Simulation summary

DFT-PBEsol predicts that Cs2Cd2SSe2 (C2/m, no. 12) (remark: without LO-TO splitting) has a maximum zone-center phonon frequency (no LO-TO splitting) of 335 cm^-1.
vdW-DF-cx gives 1T-tantalum(IV) sulfide (remark: without LO-TO splitting) a maximum zone-center phonon frequency (no LO-TO splitting) of 373 cm^-1. In experiments on TaS2 (2H, P63/mmc), the highest zone-centre phonon is 400 cm⁻¹ (Raman spectroscopy).
HISS predicts that RaS2 (C2/c, no. 15) (+1.6% biaxial strain in (001), no Poisson relaxation) (remark: without LO-TO splitting) has a maximum zone-center phonon frequency (no LO-TO splitting) of 513 cm^-1.
PET-OMat-S (machine-learned potential) gives YInSc2Ga2N6 (Cm, no. 8) (remark: without LO-TO splitting) a maximum zone-center phonon frequency (no LO-TO splitting) of 686 cm^-1.
PET-OMat-S (machine-learned potential) gives In5GaP5As (P3m1) (+1% biaxial strain in the (11-20) plane) (remark: without LO-TO splitting) a maximum zone-center phonon frequency (no LO-TO splitting) of 332 cm^-1.
r2SCAN+D3(BJ) gives Mg2Cl3Br (Pmm2, no. 25) (remark: without LO-TO splitting) a maximum zone-center phonon frequency (no LO-TO splitting) of 392 cm^-1.
MACE-MPA-0 (machine-learned potential) predicts that C54 titanium disilicide (Fddd, no. 70) (-1.2% isotropic strain within the (001) plane) (remark: without LO-TO splitting) has a maximum zone-center phonon frequency (no LO-TO splitting) of 393 cm^-1.
DFT (r2SCAN) predicts that Cu2GeSTe2 (Imm2, no. 44) (remark: without LO-TO splitting) has a maximum zone-center phonon frequency (no LO-TO splitting) of 282 cm^-1.